PbSb2O6 (P-31m): calculated and measured properties

Lattice constant c. Calculations give 5.366 Å with DFT (PBEsol), 5.448 Å with hybrid DFT (HSE06), 5.471 Å with DFT (PBE) and 5.405 Å with DFT (r2SCAN). Experiment gives 5.372 Å (single crystal, single-crystal X-ray diffraction), 5.37 Å (PbSb2O6 type), 5.379 Å (diffraction) and 5.375 Å (hexagonal, X-ray diffraction).

Band gap. Calculations give 3.54 eV with GW (G₀W₀@PBE), 3.81 eV with PBE0, 1.88 eV with DFT-LDA, 1.94 eV with DFT (PBE), 3.34 eV with hybrid DFT (HSE06), 4.15 eV with DD-r2SCANH with spin-orbit coupling, 2.59 eV with rSCAN, 3.09 eV with mBJ, 3.40 eV with GLLB-SC, 3.82 eV with an optimally tuned hybrid with spin-orbit coupling, 4.14 eV with DD-r2SCANH, 1.90 eV with DFT (PBEsol), 2.02 eV with revTPSS and 2.59 eV with DFT (r2SCAN). Measurements give 3.54 eV (powder, UV-vis diffuse reflectance).

Lattice constant a. Calculations give 5.382 Å with DFT (PBE), 5.318 Å with DFT (r2SCAN), 5.31 Å with hybrid DFT (HSE06) and 5.334 Å with DFT (PBEsol). Measurements give 5.3 Å (PbSb2O6 type) and 5.295 Å (diffraction).

Volume. Calculations give 14.69 Å³/atom with DFT (PBEsol), 14.26 Å³/atom with DFT-LDA, 15.29 Å³/atom with SevenNet-l3i5 (machine-learned potential), 14.72 Å³/atom with DFT (r2SCAN), 14.55 Å³/atom with MS2, 15.17 Å³/atom with CHGNet 0.3.0 (machine-learned potential), 14.37 Å³/atom with HSEsol, 14.76 Å³/atom with hybrid DFT (HSE06), 14.84 Å³/atom with PET-MAD-S 1.6 (machine-learned potential), 15.22 Å³/atom with vdW-DF-cx, 14.77 Å³/atom with revTPSS, 14.61 Å³/atom with r2SCANh, 14.5 Å³/atom with r2SCAN+rVV10+SOC and 15.25 Å³/atom with DFT (PBE). Measurements give 14.54 Å³/atom (diffraction) and 14.49 Å³/atom (diffraction).